Simulation summary

formula; symmetry; system; observed; functional; remark; result
CdHgZn2Te4; Cm; -1% biaxial strain in the (001) plane; -; HSE06@PBE; -; calculated E_g (direct) 1.134 eV
Pb7S5SeTe; R3m; -; -; HSE06; -; calculated E_g (direct) 0.872 eV
C4H8N2O3; P21; -; -; rVV10; -; calculated E_g (direct) 4.292 eV
HfSiC2; P63mc; -; -; r2SCAN; -; calculated E_g (direct) 1.451 eV
In7Te10; R32; under 6 GPa pressure; -; GW (G₀W₀@r2SCAN); -; calculated E_g (direct) 1.681 eV
CuGaO2; Pna21; -1.6% biaxial strain in the (010) plane; unstrained CuGaO2 (Pna21): band gap 1.47 eV (powder, diffuse reflectance absorption edge); r2SCAN; -; calculated E_g (direct) 0.217 eV
SnO2; I4/m; -; SnO2 (P42/mnm): band gap 3.6 eV (300 K, optical); HSE06; -; calculated E_g (direct) 3.793 eV
C6H8O4; P1; -; -; r2SCAN+D3(BJ); -; calculated E_g (direct) 3.687 eV
Sn2O3H2; R-3; -; -; HSE06+D3; doubtful: two programs disagree under rev-vdW-DF2; calculated E_g (direct) 3.902 eV
Ag6AsPO8; R3; (10-10) biaxial strain, ε = -4.5%; -; PBEsol; doubtful: this method may have relaxed the cell to another structure than the given one; calculated E_g (direct) 0.291 eV
CdI3; C2; +2.4% biaxial strain in the (100) plane, other dimensions held; -; HSE06; -; "calculated E_g (direct) 2.896 eV; median energy of optical excitations 6.322 eV"
CdZn4O5; I4/mmm; -2% biaxial strain in the (001) plane; -; SCAN+rVV10; doubtful: the gap is so narrow that the bands may be crossed or inverted; calculated E_g (direct) 2.321 eV
TiAl2O5; Pnnm; (010) biaxial strain, ε = +1%; -; r2SCAN; -; calculated E_g (direct) 4.176 eV
CsHI2; I4/mcm; -; -; RS-DDH; -; calculated E_g (direct) 5.981 eV
HgCa2O3; P-3m1; -; -; LC-ωPBE; -; calculated E_g (direct) 8.091 eV
Na6Si2O7; P2/c; (001) biaxial strain, ε = +2%; -; evGW0@PBEsol; -; calculated E_g (direct) 6.461 eV
C5FeS5; C2/c; under 6 GPa pressure; -; HSE12; -; "calculated E_g (direct) 2.442 eV; hole conductivity effective mass (directional harmonic mean) 1.256 m₀"
Ta2MgO6; P42/mnm; uniaxial strain ε = +3% along [110]; unstrained Ta2MgO6 (P42/mnm): band gap 4.28 eV (absorption edge in optical transmission); HSE06; -; "calculated E_g (direct) 4.388 eV; hole conductivity effective mass (directional harmonic mean) 2.157 m₀; strain energy 11.24 meV per atom; uniaxial normal stress (compression negative) 10.30 GPa"
Na2TlAsO4; I-42m; -; -; MS1; -; calculated E_g (direct) 3.525 eV
POF; P21; uniaxial strain ε = +1.2% along [001]; -; GLLB-SC; -; calculated E_g (direct) 6.753 eV
Co2WSi3; P-4m2; +0.8% biaxial strain in the (001) plane; -; r2SCANh; -; calculated E_g (direct) 1.186 eV
C6H14O5; C2; under 3 GPa pressure; -; HLE16; -; calculated E_g (direct) 8.042 eV
C11H15AuCl2N2O2; P1; -; -; r2SCAN+D3(BJ); -; calculated E_g (direct) 1.800 eV
TaBiBa2O6; R-3; -; TaBiBa2O6 (R-3): band gap 3.2 eV (film, 40 nm, optical absorption); PBEsol; -; calculated E_g (direct) 2.470 eV